formula, symmetry, case, theory, remark, formation energy from the elements [eV/atom], lab value
La4Te3S, R-3m, -, hybrid DFT (HSE06), doubtful: it includes the strain energy of another functional's geometry, -1.94, -
ordered CdTe0.25S0.5Se0.25, Cm, -, DFT (r2SCAN), -, -0.70, -
Ba5ZnIn2, Pbam, -, r2SCAN+SOC, doubtful: it includes the strain energy of another functional's geometry, -0.33, -
half-Heusler TiNiGe, F-43m, -, rVV10, doubtful: it includes the strain energy of another functional's geometry, -0.59, -
K2AuI2Br3, P1, -, DFT (r2SCAN), -, -1.15, -
Hf2VS3Se3, Cm, "sheet, 1 layer", rVV10, -, -1.12, -
CaRuP, P4/nmm, -, MS-PBEl, doubtful: it includes the strain energy of another functional's geometry, -0.76, -
Ni2CuAl, I-4m2, -, DFT (r2SCAN), -, -0.32, "Ni2CuAl (alloy, Pm-3m): formation enthalpy -155.6 kJ/mol (high-temperature direct reaction calorimetry)"